{"formula": "orthorhombic tridymite (SiO2)", "sg": "C2221", "case": "(110) surface, 4.4 Å film", "xc": "HSEsol", "calculated band gap [eV]": 7.28, "measured": "bulk SiO2 (amorphous, fused silica): band gap = 9.0 eV (298 K)"}
{"formula": "w-BN(11-20)", "sg": "P6_3mc, hexagonal", "case": "6.4 Å slab", "xc": "HSE06@PBE", "calculated band gap [eV]": 5.03, "measured": "bulk BN (phase not stated): band gap = 6.4 eV (300 K, indirect)"}
{"formula": "ordered Na0.5Li0.5S(010)", "sg": "C2/m, monoclinic", "case": "9.2 Å slab", "xc": "HSE06@PBE", "calculated band gap [eV]": 2.44}
{"formula": "ordered Hg0.5Zn0.5Te(11-20)", "sg": "R3m, rhombohedral", "case": "4.4 Å slab", "xc": "HSEsol", "calculated band gap [eV]": 2.40}
{"formula": "TaW2", "case": "(001)-oriented slab, ~14 Å thick ({110} of the parent cubic lattice)", "xc": "DFT (PBEsol)", "calculated band gap [eV]": 0.00}
{"formula": "Bi2STe2", "case": "atomically thin sheet", "xc": "HSE06@PBE", "calculated band gap [eV]": 1.53}
{"formula": "Sn3SiGe2N8", "sg": "Pm", "xc": "HSE06@PBE", "calculated band gap [eV]": 2.16}
{"formula": "In2Ga2AlP5(11-20)", "sg": "R3m, rhombohedral", "case": "6.0 Å slab", "xc": "DFT (PBEsol)", "calculated band gap [eV]": 0.49}
{"formula": "WSSe", "sg": "P-3m1, trigonal", "case": "atomically thin sheet, layer count 3", "xc": "HSE06@PBE", "calculated band gap [eV]": 1.37, "measured": "WSSe (P3m1): optical gap = 1.84 eV (film, 1 layer, photoluminescence band centre)"}
{"formula": "WSeTe", "sg": "P-3m1, trigonal", "case": "atomically thin sheet, layer count 4", "xc": "PBE+rVV10L", "calculated band gap [eV]": 0.60}
{"formula": "Cs3RbSe6", "sg": "Cm", "xc": "HSE06@PBE", "calculated band gap [eV]": 1.40}
{"formula": "HgZn5Te6(010)", "sg": "Cm, monoclinic", "case": "13.0 Å slab", "xc": "DFT (PBEsol)", "calculated band gap [eV]": 1.34}
{"formula": "GaAl2AsSb2(11-20)", "sg": "P3m1, trigonal", "case": "6.4 Å slab", "xc": "HSE06@PBE", "calculated band gap [eV]": 0.71}
{"formula": "Ni2SbTe2", "sg": "P6_3/mmc, hexagonal", "xc": "DFT (PBE)", "calculated band gap [eV]": 0.00}
{"formula": "SnSSe", "sg": "P2_1/m, monoclinic", "case": "atomically thin sheet, 1 monolayer", "xc": "HSE06@PBE", "calculated band gap [eV]": 1.69, "measured": "SnSSe (alloy, P-3m1): band gap = 1.59 eV (nanostructure, diffuse reflectance)"}
{"formula": "MoIr(11-20)", "sg": "P-6m2, hexagonal", "case": "9.6 Å slab", "xc": "PW91", "calculated band gap [eV]": 0.00, "measured": "bulk MoIr (Pmma): band gap = 0 eV (a metal, no gap)"}
{"formula": "MgZnO2", "sg": "R3m", "xc": "PBEsol+D3", "calculated band gap [eV]": 1.51, "measured": "MgZnO2 (alloy, P63mc): band gap = 4.5 eV (film)"}
{"formula": "Mg2SnS3(010)", "sg": "Immm, orthorhombic", "case": "8.2 Å slab", "xc": "optB86b-vdW", "calculated band gap [eV]": 1.06}
{"formula": "rutile (TiO2)", "case": "(110) facet, 13.0 Å slab", "xc": "DFT (PBEsol)", "calculated band gap [eV]": 2.09, "measured": "bulk TiO2 (rutile, P42/mnm): band gap = 3.02 eV"}
{"formula": "ordered GeS0.5Te0.5", "sg": "Pmc2_1, orthorhombic", "xc": "DFT-LDA", "calculated band gap [eV]": 0.70}
{"formula": "CoPt3Pd8Ni4", "sg": "R3m, rhombohedral", "xc": "DFT (PBEsol)", "calculated band gap [eV]": 0.00}
{"formula": "GeSb2Te4", "sg": "R3m, rhombohedral", "case": "atomically thin sheet, 1 monolayer", "xc": "HSE06 hybrid DFT", "calculated band gap [eV]": 0.61}
{"formula": "ordered In0.25Ga0.75P", "sg": "P3m1, trigonal", "xc": "DFT (PBE)", "calculated band gap [eV]": 0.80}
{"formula": "Al5P3As2", "sg": "R3m", "xc": "DFT (PBE)", "calculated band gap [eV]": 1.31}